Calculated properties

- In3B3N4P2 (P3m1): r2SCAN+rVV10 V/N 13 Å³/atom
- AuSbO2 (P63/mmc): r2SCAN V/N 17 Å³/atom
- Fe6GaGe (P4/mmm), -1.5% biaxial strain in the (001) plane: rSCAN V/N 12 Å³/atom
- C12H4F4Cl2Se2 (P-1), uniaxial [010] strain of -1.5%: PET-MAD-S 1.6+D3(BJ) (machine-learned potential) V/N 13 Å³/atom
- Ag2CdGeS3Te (Pc): PET-OMAD-S (machine-learned potential) V/N 24 Å³/atom
- YGe2 (I41/amd), -2% biaxial strain in the (001) plane: LDA V/N 20 Å³/atom
- Ga4N2AsSb (P3m1): LAK V/N 19 Å³/atom
- ordered BaSi0.25Ge0.75N2 (P-4): HSE06 V/N 15 Å³/atom
- NaBe4As3 (P4/mmm): PBEsol V/N 16 Å³/atom
- HfMo2CrN4 (P3m1): PBEsol V/N 10 Å³/atom
- BaBi2O6 (C2/c): PBEsol (remark: doubtful: it relaxed to a cell whose proportions differ from the given one's by over 8%) V/N 17 Å³/atom
- K2NiF4-type Ba2SnO4, uniaxial [110] strain of +2%: SCAN V/N 17 Å³/atom; vs expt.: unstrained Ba2SnO4 (I4/mmm): volume = 16.17 Å³/atom (diffraction)